Compound	Symmetry	Functional	Remark	Result	experiment
Sr2VWO6	Fm-3m, No. 225	r2SCAN meta-GGA	-	magnetisation 0.00 T; size of the spin polarisation at Fermi level 0.00 %	-
Ca3Co2O6	R-3c, No. 167	r2SCAN meta-GGA	the magnetic order is undecided	magnetisation 0.38 T; lead of parallel spins over the best other order 0.0 meV per magnetic atom	saturation moment per atom = 0.4364 μB (Ca3Co2O6-type chain structure, magnetization)
Ba2YFeO6	Fm-3m, No. 225	r2SCAN+U	-	magnetisation 0.00 T	-
Ir2MnSn	Fm-3m	r2SCAN meta-GGA	-	magnetisation 0.94 T; size of the spin polarisation at Fermi level 92 %; lead of parallel spins over the best other order 167.2 meV per magnetic atom	-